First-principles data

r²SCAN gives ZnHfF6 (R-3) an ε(0) of 6.9.
Measurements on CaWO4 (I41/a) find a static permittivity of 10.7 (powder, microwave permittivity measurement). r²SCAN0 predicts that CaWO4 (I4_1/amd) has an ε(0) of 7.5.
r²SCAN+U predicts that TiNbO3N (C2/m) has an ε(0) of 43.0.
r²SCANh predicts that SrCaTa2Nb2O12 (P2/c) has an ε(0) of 16.3.
r²SCAN predicts that Ga2TiO5 (Pnma) has an ε(0) of 51.1.
r²SCAN+rVV10 gives InSb2S4Cl (C2/m) an ε(0) of 53.0.
r²SCAN+rVV10 gives CsGeI3 (R3m) an ε(0) of 17.1.
r²SCAN+rVV10 gives Na2SnGeI3Br3 (R3) an ε(0) of 22.5.
DFT-LDA gives BaLaScZrO6 (C2/m) an ε(0) of 37.8.
r²SCAN gives Y7Ac8ScO24 (P-1) an ε(0) of 32.5.
r²SCAN gives Ta2Mo2O11 (C2/m) an ε(0) of 20.8.
r²SCAN predicts that BaMgZnS3 (Pmn2_1) has an ε(0) of 10.8.
r²SCAN predicts that Mg4BeSi10O25 (P2/c) has an ε(0) of 4.3.
Experiment gives SiO2 (amorphous, fused quartz) a static permittivity of 3.9 (at 1 MHz). HSE predicts that rutile-type SiO2 has an ε(0) of 10.5.
r²SCAN gives TlYO3 (Ibca) an ε(0) of 16.3.
r²SCAN predicts that La2B8O15 (P2/c) has an ε(0) of 11.9.